[PBEsol] Sn2GeSeTe2 [P3m1], +0.5% biaxial strain in the (0001) plane: atomic volume = 28 Å^3/atom
[PBE] KIn2CSb [P4mm, No. 99]: formation energy = 0.5 eV atom⁻¹
[rev-vdW-DF2] MnSiS3, two-dimensional structure (remark: doubtful): electron work function = 4.8 eV
[PBE] ordered Mg0.5Cd0.5S0.5Se0.5 [P3m1, No. 156], -0.8% equibiaxial strain in (10-10): atomic volume = 26 Å^3/atom
[PBEsol] TiGeSi2N4O2 [P1, No. 1], uniaxial strain ∥ [010]: +2%: maximum first-shell bond length around titanium = 1.915 Å, mean strain normal to the load axis = -0.621 %
[rVV10] WV3S4Te4 [P3m1, No. 156]: magnetization M = 0.2 μB/atom
[r2SCAN] ordered Hg0.25Zn0.75S0.5Se0.5 [Cm, No. 8], uniaxial strain ∥ [100]: -0.75%: cell parameter a = 26.84 Å, b = 3.980 Å, lattice parameter c = 6.976 Å, theoretical density = 5.696 g/cm^3, nearest-neighbor distance averaged over all atoms = 2.394 Å, distance from mercury to the closest atom in its first coordination shell = 2.519 Å
[PBEsol] Co3Cu2 [P-3m1, No. 164], uniaxial strain ∥ [0001]: +3.6%: magnetization M = 0.9 μB/atom
[PBEsol] MoRuSi [P-62m] (remark: without LO-TO splitting): highest Γ-point phonon frequency = 458 1/cm
[RPBE] rutile SnO2, biaxially strained by +3% in the (001) plane, cell otherwise fixed: E_strained − E_unstrained = 20.16 meV per atom, average in-plane stress (tensile positive) = 7.923 GPa
[r2SCAN] WZ InP, uniaxial strain ∥ [0001]: +3%: hole conductivity effective mass (directional harmonic mean) = 0.180 m₀, E_strained − E_unstrained = 8.532 meV per atom, σ_uniaxial (tensile > 0) = 3.522 GPa; vs expt.: InP (P63mc): hole mass 0.81 m_e (nanostructure, along c, magneto-photoluminescence up to 29 T)
[PBE+D3(BJ)] ScSbSe3 [Cm], at 1 GPa: atomic volume = 23 Å^3/atom
[PBE] Mn3CuZn4 [Im-3m, No. 229], -3% equibiaxial strain in (111) (remark: doubtful): average in-plane stress (tensile positive) = -8.963 GPa
[MACE-MPA-0 (machine-learned potential)] BaTl2 [P63/mmc, No. 194], +1% equibiaxial strain in (0001): atomic volume = 36 Å^3/atom
[PBE0@PBE] t-ZrO2, -1.6% equibiaxial strain in (001): calculated Eg (direct) = 7.017 eV; vs expt.: ZrO2 (tetragonal, P42/nmc): smallest direct gap 5.87 eV (film, nanostructure, 5 nm layers in Al2O3 nanolaminate, Al2O3 absorption subtracted, optical transmission and reflection)
[PBEsol] ordered CdSe0.75Te0.25 [P3m1, No. 156] (remark: without LO-TO splitting): highest Γ-point phonon frequency = 191 1/cm